Simulation summary

Within MACE-MPA-0+D3(BJ) (machine-learned potential), the thallium tantalum niobium oxide Tl2TaNbO6 [P4/mmm] (under uniaxial strain of +2% in the [110] direction) is found to have a ΔE vs. the undeformed cell of 3.610 meV/atom and a tension-positive uniaxial stress of 4.287 GPa.

MoAl2 intermetallic [I4/mmm] was studied in vdW-DF-C09 (remark: doubtful: the cell is unstable against strain in DFT), where its single-crystal elastic constant C11 equals 112.5 GPa, its single-crystal elastic constant C12 equals 206.2 GPa, its single-crystal elastic constant C13 equals 112.5 GPa, its single-crystal elastic constant C33 equals 210.4 GPa and its single-crystal elastic constant C44 equals 84.35 GPa.

SrTaP2Br [Ima2] was studied in DFT-PBEsol, where its atomic volume equals 24 Å³ per atom.

Cd2AsF [R3m] (at 2 GPa) was studied in DFT-PBE, where its lattice parameter a equals 4.509 Å, its c-axis length equals 13.38 Å, its crystal density equals 6.737 g cm⁻³, its mean NN distance equals 2.532 Å and its mean bond length between the Cd site and its 4 nearest neighbours equals 2.609 Å.

the indium chromium fluoride InCrF4 [P-43m] was studied in DFT-PBE, where its atomic volume equals 22 Å³ per atom.

Within DFT-PBE, the zirconium iron germanide Zr2Fe3Ge [P6_3/mmc] (antiferromagnetic order between adjacent (0001) planes) is found to have a crystal density of 7.901 g cm⁻³ and a mean NN distance of 2.600 Å.

alpha-cristobalite SiO2 [P41212] was studied in DFT-PBEsol, where its Voigt–Reuss–Hill shear modulus equals 39.76 GPa, its E_VRH equals 61.28 GPa, its single-crystal elastic constant C11 equals 52.38 GPa, its single-crystal elastic constant C12 equals 3.07 GPa and its single-crystal elastic constant C13 equals -7.09 GPa. Measurements on it find a shear modulus of 39.1 GPa (α-cristobalite, 298 K, Voigt-Reuss-Hill average), a Young's modulus of 65 GPa (low cristobalite, 296 K), a C11 of 59.4 GPa (single crystal, Brillouin scattering), a C12 of 3.8 GPa (Brillouin scattering) and a C13 of -4.4 GPa (Brillouin scattering).

Within PET-OMat-S+D3(BJ) (machine-learned potential), Ga5AlP4As2 [Cm] (-3% (100) biaxial strain) is found to have an atomic volume of 20 Å³ per atom.